HSE06 hybrid DFT run on CdPb3Te4 (space group C2/m, monoclinic) finished: calculated E_g^dir = 1.462 eV
TPSSh run on Cs4BiAsSb4 (space group Fmm2), on the lattice of Fr4BiAsSb4 finished: calculated E_g^dir = 0.913 eV
HSE06 hybrid DFT run on Be2Cd2STe3 (space group P-4m2, tetragonal) finished: calculated E_g^dir = 1.787 eV
GW (G₀W₀@HSE06) run on Hg4Pb2S3Se3 (space group P1, triclinic), +3% (001) biaxial strain finished: calculated E_g^dir = 2.365 eV
HSE06 hybrid DFT run on beta-cristobalite O2Si (space group I-42d, tetragonal), [100] axis strained uniaxially by +1% finished: calculated E_g^dir = 7.533 eV; vs observed: unstrained O2Si (P42/mnm): optical gap 8.75 eV (single crystal, 290 K, optical absorption threshold)
HSE06 hybrid DFT run on ZnMoN2 (space group P63/mmc), +1% biaxial strain in the (0001) plane, other dimensions held finished: calculated E_g^dir = 2.324 eV
PBE0-1/3 run on Al2GaIn3Sb6 (space group P31m, trigonal), +0.75% (0001) biaxial strain finished: calculated E_g^dir = 1.859 eV, E(ε) − E(0) = 1.306 meV/atom, average in-plane stress (σ_xx + σ_yy)/2 (tensile > 0) = 0.869 GPa
HSE06 hybrid DFT run on BeCd2Te4Zn (space group R3m, rhombohedral) finished: calculated E_g^dir = 1.898 eV
r2SCAN+SOC run on OSr (space group P42/mnm, tetragonal) finished: calculated E_g^dir = 2.674 eV; vs observed: OSr (NaCl structure, Fm-3m): smallest direct gap 5.79 eV (2 K, at X)
RS-DDH run on F2O3Te2 (space group P-1, triclinic), +1% (001) biaxial strain finished: calculated E_g^dir = 5.616 eV
QSGW run on O4SiTi (space group I-4, tetragonal), -1.5% (001) biaxial strain (remark: doubtful: the result may owe much to the strain of another method's geometry) finished: calculated E_g^dir = 9.051 eV
r2SCAN meta-GGA run on O4Sc2Sr (space group Fd-3m, cubic), at the lattice parameters of CaSc2O4 finished: calculated E_g^dir = 4.612 eV
SCAN+rVV10 run on GaN2Sc (space group R-3m, rhombohedral), [11-20] axis strained uniaxially by +0.8% finished: calculated E_g^dir = 3.300 eV
DFT (PBEsol) run on As2BrLaO4 (space group P4/mmm, tetragonal) finished: calculated E_g^dir = 0.841 eV
HSE06 hybrid DFT run on zinc-blende AlP (space group F-43m, cubic), +3.6% axial strain along [111] at fixed cross-section finished: calculated E_g^dir = 3.639 eV; vs observed: unstrained AlP (F-43m): smallest direct gap 3.62 eV
r2SCAN meta-GGA run on HgP2 (space group Pna21, orthorhombic), [001] axis strained uniaxially by -1.5% finished: calculated E_g^dir = 1.603 eV